Calculated properties

| Compound | Space group | Case | Method | Theoretical E_gap [eV] | measured |
|---|---|---|---|---|---|
| cubic In₃Na | Pm3̄m, No. 221 | - | r2SCAN | 0.0 | - |
| monoclinic OsKRbO₂F₄ | Cm, No. 8 | under an applied pressure of 4 GPa | HSE06 | 3.2 | - |
| monoclinic Ru₃CoW | Cm, No. 8 | -0.5% uniaxial deformation along [001] | r2SCAN | 0.0 | - |
| monoclinic AgBa₂B₂Se₆ | C2/m, No. 12 | - | PBEsol | 0.0 | - |
| hexagonal tungsten disulfide (WS₂) | P6̄m2, No. 187 | - | HSE06+D3 | 2.0 | WS2 (P-6m2): optical gap 2.0 eV (film, 1 layer, photoluminescence) |
| tetragonal NiCoV₂Si₂ | P4̄m2, No. 115 | (001) plane strained biaxially by +1% | WC | 0.0 | - |
| MnSi2 | Fm-3m | - | LDA | 0.0 | - |
| hexachlorobenzene (C₆Cl₆) | - | - | r²SCAN+D3(BJ) | 3.7 | - |
| CH3Cl3Sn | Pnma | +1.2% shear strain between [001] and [010] | PBEsol+D3(BJ) | 3.7 | - |
| 2H-YCuO2 | P63/mmc | - | GW (G₀W₀@HSE06) | 4.3 | YCuO2 (phase not stated): optical gap 3.5 eV |
| orthorhombic AlHg₂CuTe₄ | Pmn2₁, No. 31 | - | GW (G₀W₀@HSE06) | 0.9 | - |
| monoclinic C₄Se₆ | P2₁/c, No. 14 | - | HSE06+D3(BJ) | 1.8 | - |
| tetragonal Tl₂SeCl₄Br₂ | I4/mmm, No. 139 | +3% biaxial strain parallel to (001), zero out-of-plane strain | r2SCAN | 2.3 | - |
| Ca2Pt2GaSn3 | Cm | at 0.5 GPa | HISS+SOC | 0.0 | - |
| vacancy-ordered double perovskite rubidium hexachlorostannate | Fm3̄m, No. 225 | - | HSE06@PBE | 3.9 | optical gap 4.42 eV (powder, diffuse reflectance) |
| hexagonal AlCr₃N₂ | P6₃/mmc, No. 194 | constrained to the Ti₃AlN₂ lattice | LDA | 0.0 | - |